{"compound": "CePO4", "space_group": "I41/a", "expt.": "CePO4 (P21/c): volume = 12.45 Å³/atom (diffraction)", "method": "r2SCAN+U", "average volume per atom [Å³/atom]": 12.1}
{"compound": "NiSiP2", "space_group": "P-4m2", "method": "DFT-r2SCAN", "crystallographic density D_x [g/cm³]": 3.70, "E_hull (compound itself excluded from the hull) [meV/atom]": 56, "cohesive energy [eV atom⁻¹]": 4.34, "density of states at the Fermi energy [per eV per atom]": 0.40}